{"compound": "Al2NP", "space_group": "No. 8", "system": "-2% uniaxial deformation along [100]", "method": "PBEsol on HSE06 bands + SOC", "300 K electron mobility averaged over x, y and z [cm2/V·s]": 499.7, "electron mobility parallel to the applied stress at room temperature [cm2/V·s]": 405.0, "mean electron mobility transverse to the applied stress at room temperature [cm2/V·s]": 547.1, "one-third of the trace of the hole mobility tensor at room temperature [cm2/V·s]": 95.36, "μp (∥ stress, 300 K) [cm2/V·s]": 43.71, "μp (⊥ stress, avg., 300 K) [cm2/V·s]": 121.2}
{"compound": "alpha-tin(II) sulfide", "space_group": "No. 62", "system": "(100) biaxial strain, ε = +3%", "method": "PBEsol on HSE06 bands + SOC", "300 K electron mobility averaged over x, y and z [cm2/V·s]": 147.7, "directionally averaged electron mobility in the plane of the applied strain at room temperature [cm2/V·s]": 156.9, "mobility of electrons along the normal to the strained plane at room temperature [cm2/V·s]": 129.2, "hole mobility at room temperature averaged over directions in the strained plane [cm2/V·s]": 20.02, "out-of-plane hole mobility at room temperature (normal to the strain plane) [cm2/V·s]": 32.14, "experimental value": "unstrained SnS (Pnma): hole mobility 90 cm²/(V s) (295 K); unstrained SnS (orthorhombic, Pnma): electron mobility 13 cm²/(V s)"}
{"compound": "ordered Li3As0.5Sb0.5", "space_group": "No. 187", "method": "PBEsol on HSE06 bands + SOC", "300 K electron mobility averaged over x, y and z [cm2/V·s]": 222.5, "μn (⊥ c, T = 300 K) [cm2/V·s]": 209.2, "μe,∥c (300 K) [cm2/V·s]": 249.0, "one-third of the trace of the hole mobility tensor at room temperature [cm2/V·s]": 105.8, "hole mobility in the ab plane at room temperature [cm2/V·s]": 149.0, "c-axis hole mobility at room temperature [cm2/V·s]": 19.46}
{"compound": "w-BN", "space_group": "P63mc", "system": "-1.2% uniaxial strain along [11-20]", "method": "PBEsol on HSE06 bands + SOC", "300 K electron mobility averaged over x, y and z [cm2/V·s]": 2688, "electron mobility parallel to the applied stress at room temperature [cm2/V·s]": 2695, "mean electron mobility transverse to the applied stress at room temperature [cm2/V·s]": 2684, "one-third of the trace of the hole mobility tensor at room temperature [cm2/V·s]": 741.9, "μp (∥ stress, 300 K) [cm2/V·s]": 1333, "μp (⊥ stress, avg., 300 K) [cm2/V·s]": 446.3, "experimental value": "BN (cubic, F-43m): hole mobility 500 cm²/(V s) (5e+18 carriers per cm³, Hall mobility, p-type); unstrained BN (cubic, F-43m): electron mobility 200 cm²/(V s) (300 K)"}
{"compound": "GeSi3", "space_group": "R3m", "system": "-0.8% biaxial strain in the (0001) plane", "method": "PBEsol on HSE06 bands + SOC", "300 K electron mobility averaged over x, y and z [cm2/V·s]": 995.1, "directionally averaged electron mobility in the plane of the applied strain at room temperature [cm2/V·s]": 926.7, "mobility of electrons along the normal to the strained plane at room temperature [cm2/V·s]": 1132}
{"compound": "WMoS3Se", "space_group": "No. 156", "system": "+3.6% uniaxial deformation along [0001]", "method": "PBEsol on HSE06 bands + SOC", "300 K electron mobility averaged over x, y and z [cm2/V·s]": 201.2, "electron mobility parallel to the applied stress at room temperature [cm2/V·s]": 0.019, "mean electron mobility transverse to the applied stress at room temperature [cm2/V·s]": 301.9, "one-third of the trace of the hole mobility tensor at room temperature [cm2/V·s]": 209.7, "μp (∥ stress, 300 K) [cm2/V·s]": 44.24, "μp (⊥ stress, avg., 300 K) [cm2/V·s]": 292.4}
{"compound": "half-Heusler HfPdSn", "space_group": "F-43m", "method": "PBEsol on HSE06 bands + SOC", "300 K electron mobility averaged over x, y and z [cm2/V·s]": 224.2, "one-third of the trace of the hole mobility tensor at room temperature [cm2/V·s]": 114.8}
{"compound": "ZnHfN2", "space_group": "No. 156", "system": "P = 15 GPa", "method": "PBEsol on HSE06 bands + SOC", "300 K electron mobility averaged over x, y and z [cm2/V·s]": 20.73, "μn (⊥ c, T = 300 K) [cm2/V·s]": 27.08, "μe,∥c (300 K) [cm2/V·s]": 8.040, "one-third of the trace of the hole mobility tensor at room temperature [cm2/V·s]": 159.7, "hole mobility in the ab plane at room temperature [cm2/V·s]": 196.2, "c-axis hole mobility at room temperature [cm2/V·s]": 86.53}
{"compound": "LiCa2AsO", "space_group": "No. 123", "method": "PBEsol on HSE06 bands + SOC", "300 K electron mobility averaged over x, y and z [cm2/V·s]": 145.5, "μn (⊥ c, T = 300 K) [cm2/V·s]": 123.0, "μe,∥c (300 K) [cm2/V·s]": 190.6, "one-third of the trace of the hole mobility tensor at room temperature [cm2/V·s]": 139.6, "hole mobility in the ab plane at room temperature [cm2/V·s]": 63.59, "c-axis hole mobility at room temperature [cm2/V·s]": 291.5}
{"compound": "gray selenium", "system": "(0001) biaxial strain, ε = -3%", "method": "PBEsol on HSE06 bands + SOC", "300 K electron mobility averaged over x, y and z [cm2/V·s]": 524.3, "directionally averaged electron mobility in the plane of the applied strain at room temperature [cm2/V·s]": 366.3, "mobility of electrons along the normal to the strained plane at room temperature [cm2/V·s]": 840.5, "one-third of the trace of the hole mobility tensor at room temperature [cm2/V·s]": 70.48, "hole mobility at room temperature averaged over directions in the strained plane [cm2/V·s]": 46.09, "out-of-plane hole mobility at room temperature (normal to the strain plane) [cm2/V·s]": 119.3, "experimental value": "unstrained Se (P3121): electron mobility 2 cm²/(V s) (293 K); unstrained Se (metallic, P3121): hole mobility 5 cm²/(V s)"}
{"compound": "wurtzite CdSe", "space_group": "P63mc", "system": "-1% biaxial strain in the (11-20) plane", "method": "PBEsol on HSE06 bands + SOC", "300 K electron mobility averaged over x, y and z [cm2/V·s]": 733.6, "directionally averaged electron mobility in the plane of the applied strain at room temperature [cm2/V·s]": 730.2, "mobility of electrons along the normal to the strained plane at room temperature [cm2/V·s]": 740.5, "one-third of the trace of the hole mobility tensor at room temperature [cm2/V·s]": 43.49, "hole mobility at room temperature averaged over directions in the strained plane [cm2/V·s]": 48.29, "out-of-plane hole mobility at room temperature (normal to the strain plane) [cm2/V·s]": 33.88, "experimental value": "unstrained CdSe (P63mc): electron mobility 650 cm²/(V s) (295 K), hole mobility 50 cm²/(V s) (300 K)"}
{"compound": "rhombohedral aluminium carbide", "system": "-1.5% uniaxial deformation along [1-100]", "method": "PBEsol on HSE06 bands + SOC", "300 K electron mobility averaged over x, y and z [cm2/V·s]": 252.4, "electron mobility parallel to the applied stress at room temperature [cm2/V·s]": 177.8, "mean electron mobility transverse to the applied stress at room temperature [cm2/V·s]": 289.7, "one-third of the trace of the hole mobility tensor at room temperature [cm2/V·s]": 55.87, "μp (∥ stress, 300 K) [cm2/V·s]": 123.1, "μp (⊥ stress, avg., 300 K) [cm2/V·s]": 22.26}
{"compound": "LiAlS2 (lithium aluminum disulfide)", "space_group": "No. 164", "method": "PBEsol on HSE06 bands + SOC", "300 K electron mobility averaged over x, y and z [cm2/V·s]": 71.59, "μn (⊥ c, T = 300 K) [cm2/V·s]": 92.54, "μe,∥c (300 K) [cm2/V·s]": 29.69, "one-third of the trace of the hole mobility tensor at room temperature [cm2/V·s]": 16.53, "hole mobility in the ab plane at room temperature [cm2/V·s]": 22.99, "c-axis hole mobility at room temperature [cm2/V·s]": 3.614}
{"compound": "GaAlBAs3", "space_group": "No. 156", "system": "(0001) biaxial strain, ε = -1.5%", "method": "PBEsol on HSE06 bands + SOC", "300 K electron mobility averaged over x, y and z [cm2/V·s]": 1385, "directionally averaged electron mobility in the plane of the applied strain at room temperature [cm2/V·s]": 1859, "mobility of electrons along the normal to the strained plane at room temperature [cm2/V·s]": 436.6, "one-third of the trace of the hole mobility tensor at room temperature [cm2/V·s]": 937.0, "hole mobility at room temperature averaged over directions in the strained plane [cm2/V·s]": 1250, "out-of-plane hole mobility at room temperature (normal to the strain plane) [cm2/V·s]": 311.6}
{"compound": "SiP (silicon phosphide)", "space_group": "No. 164", "method": "PBEsol on HSE06 bands + SOC", "300 K electron mobility averaged over x, y and z [cm2/V·s]": 215.6, "μn (⊥ c, T = 300 K) [cm2/V·s]": 191.5, "μe,∥c (300 K) [cm2/V·s]": 264.0}
{"compound": "ordered Ge0.5Si0.5C", "space_group": "No. 115", "system": "P = 5 GPa", "method": "PBEsol on HSE06 bands + SOC", "remark": "doubtful", "300 K electron mobility averaged over x, y and z [cm2/V·s]": 1557, "μn (⊥ c, T = 300 K) [cm2/V·s]": 1173, "one-third of the trace of the hole mobility tensor at room temperature [cm2/V·s]": 416.6, "hole mobility in the ab plane at room temperature [cm2/V·s]": 420.7, "c-axis hole mobility at room temperature [cm2/V·s]": 408.3}